Computed values

PBE gives the (11-20) surface of hexagonal LiBC (#194) (4.1 Å thick layer) a calculated smallest direct gap of 0.541 eV.

PBE0@PBE predicts that the (10-10) surface of hexagonal CdTe (16.1 Å thick layer) has a calculated smallest direct gap of 2.385 eV. In experiments on CdTe (P63mc), the band gap is 1.47 eV (film, UV-Vis absorption).

LAK predicts that the (111) surface of cubic SnCs2I6 (#225) (20.9 Å thick layer) has a calculated smallest direct gap of 0.849 eV.

HSE06@PBE predicts that the (001) surface of HfZrO4 (P-421m) (19.3 Å film) has a calculated smallest direct gap of 5.427 eV.

HSE06@PBE gives a sheet of AgBiOCl2 (Cmcm) (1 layer) a calculated smallest direct gap of 2.608 eV.

HSE06@PBE gives monoclinic ordered W0.5Mo0.5SSe (#6) a calculated smallest direct gap of 1.916 eV. Measurements on W0.5Mo0.5SSe (alloy, P63/mmc) find an optical gap of 1.74 eV (nanostructure, UV-Vis absorbance).

r2SCAN gives cotunnite-type SrH2 (#62) a calculated smallest direct gap of 4.341 eV.

LDA gives the (110) surface of chalcopyrite GaCuSe2 (#122) (7.9 Å thick layer) a calculated smallest direct gap of 1.232 eV. Measurements on bulk GaCuSe2 (chalcopyrite, I-42d) find a band gap of 1.68 eV (300 K).

HSE06@PBE predicts that the (10-10) surface of wurtzite BP (5.5 Å thick layer) has a calculated smallest direct gap of 2.531 eV. Experiment gives BP (F-43m) a smallest direct gap of 4.25 eV (film, photo- and electroreflectance).

HSE06@PBE gives PbSnO2 (P21/m) a calculated smallest direct gap of 2.507 eV.

PBE predicts that the (11-20) surface of rhombohedral ZrSiC2 (#160) (6.6 Å thick layer) has a calculated smallest direct gap of 0.875 eV.

HSE06@PBE gives the (100) surface of orthorhombic ordered AlP0.4As0.6 (#44) (5.9 Å thick layer) a calculated smallest direct gap of 1.139 eV.

r2SCAN gives rhombohedral ordered CdS0.6Se0.2Te0.2 (#160) a calculated smallest direct gap of 0.277 eV.

HSE06 gives the (111) surface of cubic Cu2O (#224) (5.0 Å thick layer) a calculated smallest direct gap of 2.010 eV. As measured, bulk Cu2O (Pn-3m) has a band gap of 2.0 eV (0 K).

LDA gives a sheet of SnSb2Te4 (R-3m) (1 layer) a calculated smallest direct gap of 0.761 eV.

HSE06@PBE gives the (11-20) surface of BiGaO3 (R3c) (11.0 Å film) a calculated smallest direct gap of 3.598 eV.